- InGaAsSb in P3m1, In-site Pb ($\mathrm{Pb_{In}}$) (next to 1 As and 3 Sb), substitution level 1/8: DFT (PBE) lattice constant a 4.399 Å, c 14.46 Å, ⟨d$_{NN}$⟩ (dopant site, 4-fold coordination) 2.875 Å, atomic volume change ΔΩ/Ω$_{0}$ 1.236 %
- 2H-aluminum monophosphide, (10-10) slab, 13.4 Å thick layer: r²SCAN+rVV10 CBM depth below vacuum 3.86 eV
- Ga4AlAs5 in R3m, (11-20) surface, 4.1 Å film: PET-OMat-S (machine-learned potential) surface formation energy 0.47 J/m^2
- germanium(IV) oxide (GeO$_{2}$) in I4/mmm: DFT (PBE) computed E$_{gap}$ 2.61 eV; vs lab value: GeO2 (rutile, P42/mnm): band gap = 4.6 eV
- MgCd$_{2}$ZnS$_{4}$ in Cm, (010) slab, 6.0 Å thick layer: DFT (PBEsol) surface formation energy 0.46 J/m^2
- PbMgSeTe in R3m, Pb-site Al ($\mathrm{Al_{Pb}}$), substitution level 1/7: r²SCAN+rVV10 energy of substitution 1.14 eV
- LiNiO2 in I41/amd, (001) surface, 8.3 Å film: MACE-MPA-0 (machine-learned potential) surface formation energy 1.25 J/m^2
- SiO2 in I-4, (110) surface, 12.5 Å film: AM05 computed lowest direct bandgap 3.914 eV; vs lab value: bulk SiO2 (P42/mnm): optical gap = 8.75 eV (single crystal, 290 K, optical absorption threshold)
- zinc blende ZnO, (110) slab, 9.8 Å thick layer: DFT (PBE) surface formation energy 0.87 J/m^2
- LuSc$_{5}$Ta$_{2}$O$_{14}$ in C2: DFT (r2SCAN) direction-averaged hole mass m$_{h}$ (harmonic mean) 1.820 m_0
- ordered Al$_{0.25}$In$_{0.75}$N in Pm-3m: DFT (PBEsol) density ρ 7.618 g/cm^3, nearest-neighbor distance averaged over all atoms 2.267 Å, lattice constant a 4.533 Å, avg. distance from Al to its 6 NNs 2.267 Å, avg. distance from In to its 6 NNs 2.267 Å
- Y$_{2}$CO in R-3m: DFT (PBEsol) lattice constant a 3.489 Å, c 16.95 Å
- SnGe$_{2}$Se$_{3}$ in Cm, (010) slab, 6.0 Å thick layer: DFT (PBEsol) ionization potential 4.65 eV
- FeCoB$_{2}$ in Pmc2$_{1}$, (010) slab, 3.9 Å thick layer: MACE-MPA-0 (machine-learned potential) surface formation energy 2.77 J/m^2
- NaSb in P2$_{1}$/c, (001) slab, 5.5 Å thick layer: DFT (PBEsol) CBM depth below vacuum 2.46 eV
- NbW$_{3}$S$_{7}$Se in P3m1: GFN1-xTB (tight binding) density of states within about 0.4 eV of the Fermi energy 0.260 states/eV per atom
- TiVC$_{2}$ in P4/mmm: DFT (PBEsol) C13 127.4 GPa, C33 638.4 GPa, C44 193.0 GPa, Poisson's ratio (Hill) 0.209, longitudinal wave speed c$_{L}$ in a polycrystal 10.28 km s⁻¹, shear sound speed (polycrystalline) 6.232 km s⁻¹
- CuPt-ordered GaP$_{0.5}$As$_{0.5}$, (11-20) slab, 8.0 Å thick layer: PBEsol+D3 computed E$_{gap}$ 1.00 eV; vs lab value: bulk GaP0.5As0.5 (alloy, F-43m): band gap = 2.0 eV (300 K)
- ZrSnS$_{4}$ in Imma, (110) slab, 5.1 Å thick layer: optB88-vdW (remark: doubtful: it includes the strain energy of another functional's geometry) surface formation energy 0.49 J/m^2
- scheelite-type lead tungsten oxide in I4$_{1}$/a, (001) slab, 12.3 Å thick layer: DFT (LDA) ionization potential 7.67 eV
- 2H-tantalum disulphide, sheet, 1-layer slab: DFT (PBE) (remark: doubtful: it includes the strain energy of another functional's geometry) formation energy -1.10 eV/atom
- Hg$_{3}$ZnS$_{2}$Se$_{2}$ in Pmm2: PET-OMAD-S (machine-learned potential) V/N 25.3 Å3/atom
- RuCuAl$_{4}$ in P4/nmm: DFT (PBE) density of states within about 0.4 eV of the Fermi energy 0.436 states/eV per atom
- Zr$_{2}$S$_{2}$SeTe in Pm, sheet, 1-layer slab: PBE+D3(BJ) nearest-neighbor distance averaged over all atoms 2.631 Å, z$_{max}$ − z$_{min}$ of the atomic positions 3.323 Å, lattice constant a 3.729 Å, unit-cell parameter b 6.478 Å
- Mo3Se2S4 in P1: PBE+D3(BJ) (remark: doubtful) effective mass of electrons 1.00 m_0
- tetragonal germanium disulphide in I-42d, (110) slab, 9.8 Å thick layer: PBEsol+D3(BJ) CBM depth below vacuum 4.39 eV
- 1T-titanium(IV) selenide, sheet, 1-layer slab: PBE+D3(BJ) formation energy -1.00 eV/atom
- ZrSnTe$_{10}$, sheet: DFT (PBE) nearest-neighbor distance averaged over all atoms 2.958 Å, z$_{max}$ − z$_{min}$ of the atomic positions 6.562 Å, lattice constant a 3.981 Å, unit-cell parameter b 13.51 Å, avg. distance from Zr to its 8 NNs 2.974 Å, avg. distance from Sn to its 8 NNs 3.321 Å
- rock salt gallium mononitride, (001) slab, 12.8 Å thick layer: DFT (PBE) CBM depth below vacuum 4.62 eV; vs lab value: GaN (wurtzite, P63mc): electron affinity = 4.1 eV (298 K)
- Mo3Re in Pm-3n: DFT (PBEsol) density of states within about 0.4 eV of the Fermi energy 0.795 states/eV per atom
- zinc blende cadmium monosulfide, (110) slab, 10.4 Å thick layer: DFT (PBE) surface formation energy 0.36 J/m^2
- beta-trisilicon tetranitride: non-SCC DFTB (tight binding) V/N 10.5 Å3/atom; vs lab value: volume = 10.40 Å³/atom (295 K, diffraction)